First-principles data

crystal; space group; functional; result; measured
orthorhombic K2PdBi2; Cmmm, no. 65; r²SCAN+rVV10; "density 6.19 g/cm³; energy above competing phases 58 meV/atom; cohesive energy 2.67 eV/atom; states at Fermi level 0.497 per eV per atom"; -
trigonal Ca2PdI2; P-3m1, no. 164; DD-r²SCANH with spin-orbit coupling; excess of the least direct gap over the band gap by DD-r2SCANH 0.09 eV; -
ε-iron(III) oxide-hydroxide; Pmn2_1, no. 31; PBE; formation energy -1.15 eV per atom; FeO(OH) (goethite, Pnma): formation enthalpy -558.98 kJ/mol (298 K)
NaHSO4·H2O; Cc; r2SCAN; volume 10.7 Å³ per atom; volume 10.83 Å³/atom (diffraction)
monoclinic Li4Ba3Sn8; C2/m, no. 12; r2SCAN; volume 28.5 Å³ per atom; -
orthorhombic Ni3O4; Cmmm, no. 65; r²SCAN+U; "density 5.75 g/cm³; energy above competing phases -3 meV/atom"; -
TlBi2O4Br; P4/mmm; r²SCAN+rVV10; volume 17.2 Å³ per atom; -
tetragonal CeHg2F8; I-42m, no. 121; r²SCAN+rVV10; magnetic moment 0.00 μB per atom; -